Computed values

Within G0W0 with spin-orbit coupling, CsSnBrCl2 (P4/mbm) is found to have a calculated energy band gap of 1.74 eV. Measurements on CsSnBrCl2 (alloy, Pm-3m) find a band gap of 2.42 eV (diffuse reflectance).
Ce3TiBi5 (P63/mcm) was studied in PBEsol, at 300 K with vibrations, where its V(300 K) from PBEsol including phonons equals 27.53 Å³ per atom.
Within DFT (r2SCAN), fluorite-type PtGa2 (Fm-3m) is found to have a ρ(300 K) for 8 nm × 8 nm wire from r2SCAN of 21.1 μΩ cm.
RbAsH2 (Pc) was studied in hybrid DFT (HSE06), where its calculated minimum direct band gap equals 2.87 eV.